Compound	Space group	System	Theory	Remark	Result	experiment
MoSeTe	Pm	freestanding sheet, 1L	rev-vdW-DF2	doubtful	EA 4.97 eV	-
Hf₂TiCN₂	Imm2	neutral Hf on the Ti site (Hf_Ti), cell size N_atoms = 30	r²SCAN	-	near-Fermi-level density of states (DOS, window half-width ≈ 0.4 eV) 0.279 states/eV per atom	-
LiTaO3	Cmcm	(100) surface, 9.9 Å film	GGA-PBEsol	-	⟨d_NN⟩ 1.894 Å; slab thickness between the outermost nuclei 9.178 Å; minimum interatomic distance 1.786 Å	-
rock-salt InN	Fm3̄m	-	WC	doubtful	near-Fermi-level density of states (DOS, window half-width ≈ 0.4 eV) 0.031 states/eV per atom	-
hexagonal La2O3	P-3m1	(0001) surface, 12.4 Å film	PBE+D3(BJ)	-	ionization potential (IP) 5.57 eV	-
Cd2ZnO3	P-3m1	-	GGA-PBEsol	-	near-Fermi-level density of states (DOS, window half-width ≈ 0.4 eV) 0.030 states/eV per atom	-
HfSnS₄	C2/m	freestanding sheet, 2 layers thick	vdW-DF-cx	-	EA 6.33 eV	-
LaS	I4/mmm	-	r2SCAN+D3(BJ)-ATM	-	theoretical bandgap 0.00 eV	LaS (Fm-3m): band gap 0 eV (a metal, no gap)